SrFeTeO6 in C2, monoclinic was studied in hybrid DFT (HSE06), where its calculated direct gap E_g^dir equals 2.20 eV and its calculated band-gap energy (incl. SOC) equals 2.04 eV.
Within r2SCAN+rVV10, the CuPt-ordered InGaP2(11-20) surface in R3m, rhombohedral is found to have an ionization potential (IP) of 5.43 eV.
V6C5 in P3112 was studied in r2SCAN, with faces that a learned potential relaxed and DFT didn't, where its formation energy of a 5 nm nanoparticle from MLIP-relaxed slabs (no DFT relaxation) equals -0.450 eV atom⁻¹.
brucite magnesium dihydroxide in P-3m1, trigonal was studied in hybrid DFT (HSE06), where its calculated VBM–CBM gap equals 6.45 eV.
Within DFT (r2SCAN), Pr2CuGa3 in P6/mmm, hexagonal is found to have a V/N of 22.3 Å³/atom.
Within DFT (r2SCAN), YZn5 in P6/mmm, hexagonal is found to have a magnetic moment per atom of 0.00 Bohr magnetons per atom.
LuZr2N3 in Immm, orthorhombic was studied in DFT (r2SCAN), where its V/N equals 12.4 Å³/atom.
Ni3Sn2Sb in Cmcm, orthorhombic was studied in DFT (r2SCAN), where its ρ equals 8.72 g cm⁻³, its energy relative to competing phases equals -2 meV atom⁻¹, its cohesive energy equals 4.08 eV atom⁻¹ and its Fermi-level density of states equals 0.47 per eV per atom.
Within hybrid DFT (HSE06), corundum-type indium sesquioxide is found to have a calculated direct gap E_g^dir of 2.80 eV. Measurements on In2O3 (cubic bixbyite, Ia-3) find a band gap of 2.9 eV.
Ag2SnTe2S in Cmc2_1, orthorhombic was studied in hybrid DFT (HSE06), where its calculated direct gap E_g^dir equals 0.66 eV.
The (103) surface of Rb2AgIn7 in P-4m2 was studied in DFT (r2SCAN), where its surface energy equals 0.45 J/m^2.
Within DFT (r2SCAN), BaAlSiH in P3m1, trigonal is found to have a formation energy per atom of -0.55 eV atom⁻¹.
Li4RhIn in P21/m was studied in DFT (r2SCAN), where its surface energy for the energetically favored orientation and termination equals 0.47 J/m^2 and its WF of the most easily formed facet in its most stable termination equals 2.47 eV.
Within DFT (r2SCAN), Mg3Rh4As in I4/mmm, tetragonal is found to have a K_0 of 151 GPa.
Within DFT (r2SCAN), Sr3Ga2O6 in P2_1/c, monoclinic is found to have a G-modulus of 32 GPa and a Young's modulus (Y) of 83 GPa.
LaCoIn4 in Cmcm, orthorhombic was studied in DFT (r2SCAN), where its formation energy per atom equals -0.36 eV atom⁻¹.